DFT results

Crystal & Symmetry & Case & Method & Remark & Mean atomic volume [A^3/atom] & observed \\
\hline
BaCuSnO$_4$ & No. 107 & - & PBE+D3(BJ) & - & 14 & - \\
CuAu-ordered InGaSb2 & P-4m2 & - & PBEsol & - & 32 & - \\
Fe$_2$CoNi$_5$ & No. 47 & under biaxial strain of -0.8% in the (100) plane & MEAM (force field) & - & 11 & - \\
HgZnTe$_2$ & No. 160 & - & r2SCAN & - & 32 & - \\
Li$_{13}$Sn$_5$ & No. 164 & - & r2SCAN+D3(BJ)-ATM & - & 17 & volume 18.20 Å³/atom (diffraction) \\
Hf3SnO8 & P-43m & - & BLYP & - & 12 & - \\
Pb2SnO3 & P21/m & -3.6% uniaxial strain along [100] & LDA & - & 18 & - \\
Ti$_3$WSi$_4$ & No. 6 & - & PBEsol & - & 14 & - \\
SiSn & No. 51 & under biaxial strain of -1.2% in the (100) plane & PET-MAD-S 1.6 (machine-learned potential) & - & 27 & - \\
TiMoN$_2$ & No. 156 & - & r2SCAN & - & 12 & - \\
ZrPtSi & No. 62 & under biaxial strain of +1.5% in the (001) plane & MACE-MPA-0 (machine-learned potential) & - & 17 & unstrained ZrPtSi (Pnma): volume 16.17 Å³/atom (295 K, diffraction) \\
Sn$_2$Si$_3$C$_5$ & No. 8 & - & MACE-MPA-0 (machine-learned potential) & - & 13 & - \\
WNbCN & No. 187 & - & PET-OMAD-S (machine-learned potential) & - & 12 & - \\
La2SbO2 & I4/mmm & - & r2SCAN & - & 23 & - \\
half-Heusler ScPdSb & - & - & rSCAN & - & 21 & - \\
GeZrO$_4$ & No. 65 & - & rigid-ion Morse (force field) & - & 11 & GeZrO4 (I41/a): volume 10.41 Å³/atom (diffraction) \\
CdZnGa$_4$O$_8$ & No. 216 & - & PBEsol & - & 11 & - \\
TiSiO$_4$ & No. 216 & external pressure of 6 GPa & BLYP & - & 20 & - \\
MnNi$_3$O$_4$ & No. 10 & under biaxial strain of +2% in the (001) plane & SevenNet-l3i5 (machine-learned potential) & - & 10 & - \\
PtNiGeSi & No. 31 & under biaxial strain of +0.8% in the (100) plane & PBE & - & 15 & - \\
NbTaSi & No. 46 & - & PBEsol & - & 16 & - \\
NbW$_6$ & No. 69 & uniaxial strain ε = -3% along [100] & PBEsol & - & 16 & - \\
L12 TiPd$_3$ & No. 221 & - & PET-OMat-S (machine-learned potential) & - & 15 & volume 13.94 Å³/atom (diffraction) \\
Nb$_2$FeNiS$_2$ & No. 6 & - & PET-OMat-S (machine-learned potential) & doubtful: it relaxed to a cell whose proportions differ from the given one's by over 8% & 15 & - \\
In$_2$Ga$_2$AlAs$_5$ & No. 44 & - & PBEsol & - & 25 & - \\
Pb4C3Ge & P-4m2 & -2% biaxial strain in the (001) plane & r2SCAN & - & 21 & - \\
2H-AuAlO$_2$ & - & - & LDA & - & 11 & - \\
Rb$_2$Y$_2$S$_3$O & No. 6 & - & r2SCAN & - & 25 & - \\
Al$_4$C$_2$Sn & No. 160 & - & PBE & - & 16 & - \\
In2CuSn & P3m1 & - & PBE & - & 24 & - \\
NaLiNi$_2$F$_7$ & No. 12 & - & PBE+U & - & 12 & - \\
rock-salt SrSe & Fm-3m & - & PBE & - & 31 & volume 30.23 Å³/atom (diffraction) \\